Computed values

hybrid DFT (HSE06) gives tetragonal MgRb2S4Si in I-42m a lowest optical-branch frequency at the BZ center (negative for an imaginary mode) of 44.52 1/cm.
hybrid DFT (HSE06) gives chalcopyrite CGSe in I-42d a calculated bandgap energy of 1.35 eV. As measured, it has a band gap of 1.63 eV.
MACE-MPA-0 (machine-learned potential) predicts that hexagonal BCTaV in P-6m2 has a lowest optical-branch frequency at the BZ center (negative for an imaginary mode) of 182.8 1/cm.
DFT (r2SCAN) gives Ga3AlN2SbP in Cm a D(E) averaged from about 0.4 eV below to about 0.4 eV above EF of 0.197 states/eV per atom and a highest zone-center phonon frequency of the computed cell of 625.6 1/cm.
DFT-PBEsol predicts that CaHgCl2 in R-3m has a lowest optical-branch frequency at the BZ center (negative for an imaginary mode) of 14.03 1/cm, an average high-frequency dielectric constant of 3.336, a static refractive index n(0) averaged over directions of 1.827 and a refractive index difference ne − no of -0.144.
DFT (LDA) predicts that rhombohedral IrNi in R-3m has a mean atomic volume of 12.2 Å³ per atom.
hybrid DFT (HSE06) predicts that cubic AgAlBr6Rb2 in Fm-3m has a calculated bandgap energy of 2.42 eV.
MACE-MPA-0 (machine-learned potential) gives tetragonal ordered Na0.5Li1.5Se in P-4m2 a mean atomic volume of 20.6 Å³ per atom.
DFT (r2SCAN) gives cubic dimagnesium silicate (Mg2SiO4) in Fd-3m (remark: without LO-TO splitting) a highest Γ-point phonon frequency of 833 1/cm. When it is measured, the highest zone-centre phonon is 837 cm⁻¹ (spinel, powder, micro-Raman).
DFT-PBEsol predicts that KRbLaBiSe4 in P2/m has a static dielectric constant κ of 24.3.
HISS gives cubic scandium(III) fluoride a calculated minimum direct band gap of 10.60 eV.
PET-OMAD-S (machine-learned potential) predicts that tetragonal As2B3Sb in I-4m2 (sheared by +6.75% between the [001] and [110] axes) has an E(ε) − E(0) of 23.32 meV/atom and a shear stress σs of 7.467 GPa.